First-principles data

AuBNi (Pmn2₁) was studied in SevenNet-l3i5 (machine-learned potential) (remark: doubtful: it relaxed to a cell whose proportions differ from the given one's by over 8%), where its G_Hill equals 39.69 GPa, its Hill-averaged Young's modulus equals 110.8 GPa, its isotropic Poisson ratio (VRH) equals 0.397, its longitudinal wave speed cL in a polycrystal equals 4.380 km s⁻¹, its polycrystalline shear wave velocity equals 1.814 km s⁻¹ and its ΘD (elastic) equals 265.2 K.
ordered Ga₀.₅Al₀.₅P (P-4m2) was studied in MACE-MPA-0 (machine-learned potential), where its G_Hill equals 42.91 GPa, its Hill-averaged Young's modulus equals 110.7 GPa, its C11 equals 155.3 GPa, its C12 equals 38.77 GPa, its C13 equals 68.80 GPa and its C33 equals 124.1 GPa.
MoN₂Ru (P-3m1) was studied in MACE-MPA-0 (machine-learned potential), where its G_Hill equals 114.0 GPa, its Hill-averaged Young's modulus equals 305.5 GPa, its max. Γ phonon freq. (computed cell) equals 487.7 1/cm, its isotropic Poisson ratio (VRH) equals 0.340, its longitudinal wave speed cL in a polycrystal equals 6.987 km s⁻¹ and its polycrystalline shear wave velocity equals 3.444 km s⁻¹.
Within SevenNet-l3i5 (machine-learned potential), Al₄BaSi₃ (P4/mmm) (using the BaMg₄Si₃ cell parameters) is found to have a G_Hill of 6.93 GPa, a Hill-averaged Young's modulus of 18.78 GPa, a C11 of 60.10 GPa, a C12 of 33.41 GPa, a C13 of 20.63 GPa and a C33 of 14.10 GPa.
ordered CdS₀.₅Se₀.₅ (P-4m2) was studied in PBEsol, where its G_Hill equals 16.56 GPa, its Hill-averaged Young's modulus equals 45.32 GPa, its C11 equals 85.54 GPa, its C12 equals 35.98 GPa and its C13 equals 51.22 GPa.
Within GFN1-xTB (tight binding), Ga4AlPAs4 (R3m) is found to have a G_Hill of 30.96 GPa, a Hill-averaged Young's modulus of 79.07 GPa, a C11 of 106.5 GPa, a C12 of 39.07 GPa, a C13 of 32.41 GPa and a C33 of 111.5 GPa.
Ba2HfPbO6 (P4/mmm) was studied in MACE-MPA-0 (machine-learned potential), where its G_Hill equals 71.14 GPa, its Hill-averaged Young's modulus equals 179.8 GPa, its C11 equals 237.8 GPa, its C12 equals 72.37 GPa, its C13 equals 72.28 GPa and its C33 equals 233.3 GPa.
GaN₄Y₃ (R-3m) was studied in LDA, where its G_Hill equals 78.29 GPa, its Hill-averaged Young's modulus equals 206.2 GPa, its C11 equals 317.1 GPa, its C12 equals 145.3 GPa and its C13 equals 104.7 GPa.
Within MACE-MPA-0 (machine-learned potential), CoNi3Sn4 (P2/m) is found to have a G_Hill of 42.62 GPa, a Hill-averaged Young's modulus of 113.1 GPa, an isotropic Poisson ratio (VRH) of 0.327, a longitudinal wave speed cL in a polycrystal of 4.437 km s⁻¹, a polycrystalline shear wave velocity of 2.251 km s⁻¹ and a ΘD (elastic) of 289.2 K.
Within PET-OMat-S (machine-learned potential), NbMoRuCo (Pmmm) is found to have a G_Hill of 69.96 GPa, a Hill-averaged Young's modulus of 190.5 GPa, an isotropic Poisson ratio (VRH) of 0.362, a longitudinal wave speed cL in a polycrystal of 5.693 km s⁻¹, a polycrystalline shear wave velocity of 2.650 km s⁻¹ and a ΘD (elastic) of 364.0 K.
ordered Hg₀.₂₅Zn₀.₇₅Se (Cm) was studied in MACE-MPA-0 (machine-learned potential), where its G_Hill equals 20.01 GPa, its Hill-averaged Young's modulus equals 53.13 GPa, its isotropic Poisson ratio (VRH) equals 0.328, its longitudinal wave speed cL in a polycrystal equals 3.663 km s⁻¹, its polycrystalline shear wave velocity equals 1.854 km s⁻¹ and its ΘD (elastic) equals 210.5 K.
FeRuTi₂ (P4/mmm) was studied in MACE-MPA-0 (machine-learned potential), where its G_Hill equals 103.4 GPa, its Hill-averaged Young's modulus equals 262.9 GPa, its C11 equals 388.6 GPa, its C12 equals 80.91 GPa, its C13 equals 102.4 GPa and its C33 equals 378.0 GPa.
Ba4Zr3SnO12 (P4/mmm) was studied in PBEsol, where its G_Hill equals 97.33 GPa, its Hill-averaged Young's modulus equals 242.8 GPa, its C11 equals 312.4 GPa, its C12 equals 82.51 GPa and its C13 equals 84.07 GPa.
BaNbSb₂ (I4/mmm) was studied in PBEsol, where its G_Hill equals 30.23 GPa, its Hill-averaged Young's modulus equals 77.43 GPa, its C11 equals 93.51 GPa, its C12 equals 65.15 GPa, its C13 equals 33.76 GPa and its C33 equals 85.61 GPa.
Within SevenNet-0 (machine-learned potential), Ge₄PbSi₇ (Cm) is found to have a G_Hill of 23.91 GPa, a Hill-averaged Young's modulus of 63.57 GPa, an isotropic Poisson ratio (VRH) of 0.329, a longitudinal wave speed cL in a polycrystal of 4.761 km s⁻¹, a polycrystalline shear wave velocity of 2.402 km s⁻¹ and a ΘD (elastic) of 281.2 K.
SSeSi (P3m1) was studied in LDA, where its G_Hill equals 31.31 GPa, its Hill-averaged Young's modulus equals 76.41 GPa, its C11 equals 192.8 GPa, its C12 equals 44.97 GPa and its C13 equals 11.19 GPa.
Br₃Mg₂PPb (P4/mmm) was studied in PET-OMAD-S (machine-learned potential), where its G_Hill equals 22.82 GPa, its Hill-averaged Young's modulus equals 58.11 GPa, its C11 equals 100.2 GPa, its C12 equals 18.25 GPa, its C13 equals 16.77 GPa and its C33 equals 81.87 GPa.
Within PET-MAD-S 1.6 (machine-learned potential), C₂NbSi (P3m1) is found to have a G_Hill of 105.1 GPa, a Hill-averaged Young's modulus of 268.4 GPa, a C11 of 365.5 GPa, a C12 of 102.4 GPa, a C13 of 113.1 GPa and a C33 of 418.5 GPa.
Within MACE-MPA-0 (machine-learned potential), HfMn₂V (Fm-3m) is found to have a G_Hill of 65.45 GPa, a Hill-averaged Young's modulus of 175.4 GPa, a C11 of 312.8 GPa, a C12 of 118.2 GPa, a C44 of 49.93 GPa and an isotropic Poisson ratio (VRH) of 0.340.
When GaN (P63mc) is measured, the shear modulus is 123 GPa (isotropic average of measured elastic constants), the Young's modulus is 308 GPa (single crystal), the C11 is 390 GPa (298 K), the C12 is 145 GPa (298 K), the C13 is 106 GPa (wurtzite, single crystal, bulk) and the C33 is 390 GPa (wurtzite, 298 K). Within PET-OMAD-S (machine-learned potential), wurtzite GaN (P63mc) is found to have a G_Hill of 102.3 GPa, a Hill-averaged Young's modulus of 258.6 GPa, a C11 of 333.3 GPa, a C12 of 130.2 GPa, a C13 of 86.58 GPa and a C33 of 366.8 GPa.
Experiment gives Si3N4 (Fd-3m) a shear modulus of 148 GPa (γ, spinel, nanoindentation) and a Young's modulus of 583.8 GPa (cubic spinel (gamma), ceramic, Brillouin scattering). gamma-Si3N4 (Fd-3m) was studied in PBEsol, where its G_Hill equals 254.7 GPa, its Hill-averaged Young's modulus equals 599.3 GPa and its relative energy E_rel (reference: P63/m structure) equals 78.21 meV/atom.
In3GaSb4 (Cm) was studied in PBEsol (remark: doubtful), where its G_Hill equals 20.30 GPa, its Hill-averaged Young's modulus equals 52.85 GPa, its isotropic Poisson ratio (VRH) equals 0.302, its Vickers hardness HV from an empirical formula equals 3.065 GPa, its longitudinal wave speed cL in a polycrystal equals 3.556 km s⁻¹ and its polycrystalline shear wave velocity equals 1.894 km s⁻¹.
TiSiO4 (I41md) was studied in MACE-MPA-0+D3(BJ) (machine-learned potential), where its G_Hill equals 143.1 GPa, its Hill-averaged Young's modulus equals 362.1 GPa, its C11 equals 493.5 GPa, its C12 equals 38.61 GPa, its C13 equals 181.9 GPa and its C33 equals 582.2 GPa.
Within PET-OMAD-S+D3(BJ) (machine-learned potential), Mg5Se2Te3 (I-4m2) is found to have a G_Hill of 10.73 GPa, a Hill-averaged Young's modulus of 29.70 GPa, a C11 of 61.31 GPa, a C12 of 29.14 GPa, a C13 of 38.33 GPa and a C33 of 51.03 GPa.
In experiments on Co (Fm-3m), the Young's modulus is 199.7 GPa (β (fcc), 298 K), the C11 is 225 GPa (298 K), the C12 is 160 GPa (298 K), the C44 is 92 GPa (298 K) and the Poisson's ratio is 0.337 (β (fcc), 298 K). In experiments on Co (P63/mmc), the shear modulus is 79 GPa. Within SevenNet-0 (machine-learned potential), Co (Fm-3m) is found to have a G_Hill of 56.43 GPa, a Hill-averaged Young's modulus of 146.8 GPa, a C11 of 168.5 GPa, a C12 of 99.43 GPa, a C44 of 78.41 GPa and an isotropic Poisson ratio (VRH) of 0.300.
In the lab, C (Fd-3m) shows a shear modulus of 540 GPa (diamond), a Young's modulus of 1200 GPa (diamond, natural diamond), a C11 of 1077 GPa (diamond, single crystal, 298 K), a C12 of 125 GPa (diamond, 300 K) and a C44 of 578 GPa (diamond, single crystal, 298 K). Within r²SCAN, diamond (C) is found to have a G_Hill of 548.6 GPa, a Hill-averaged Young's modulus of 1174 GPa, a C11 of 1115 GPa, a C12 of 126.1 GPa and a C44 of 588.0 GPa.
InTe (Fm-3m) was studied in PET-MAD-S 1.6 (machine-learned potential), where its G_Hill equals 14.83 GPa, its Hill-averaged Young's modulus equals 39.64 GPa, its C11 equals 72.26 GPa, its C12 equals 24.43 GPa and its C44 equals 10.66 GPa.
Within PET-OMat-S (machine-learned potential), Fe₄HfY (F-43m) is found to have a G_Hill of 52.12 GPa, a Hill-averaged Young's modulus of 131.2 GPa, a C11 of 151.3 GPa, a C12 of 60.32 GPa and a C44 of 57.08 GPa.
Within PET-OMAD-S (machine-learned potential), Al₅As₂P₂Sb (I-4m2) is found to have a G_Hill of 34.86 GPa, a Hill-averaged Young's modulus of 89.61 GPa, a C11 of 119.8 GPa, a C12 of 34.57 GPa, a C13 of 53.75 GPa and a C33 of 101.9 GPa.
Within EAM (force field), NiPd (P-6m2) is found to have a G_Hill of 45.72 GPa, a Hill-averaged Young's modulus of 124.7 GPa, a C11 of 228.4 GPa, a C12 of 136.7 GPa, a C13 of 98.54 GPa and a C33 of 245.5 GPa.
Co₃Pb₂S₂ (R-3m) was studied in SevenNet-l3i5 (machine-learned potential), where its G_Hill equals 28.73 GPa, its Hill-averaged Young's modulus equals 77.00 GPa, its C11 equals 140.8 GPa, its C12 equals 73.07 GPa, its C13 equals 58.44 GPa and its C33 equals 88.44 GPa.
In the lab, CaZrO3 (Pnma) shows a Young's modulus of 180 GPa (ceramic). CaZrO3 (R-3) was studied in rigid-ion Morse (force field), where its G_Hill equals 60.93 GPa, its Hill-averaged Young's modulus equals 159.9 GPa, its relative energy E_rel (reference: Pm-3m structure) equals -59.97 meV/atom, its isotropic Poisson ratio (VRH) equals 0.312, its longitudinal wave speed cL in a polycrystal equals 7.227 km s⁻¹ and its polycrystalline shear wave velocity equals 3.774 km s⁻¹.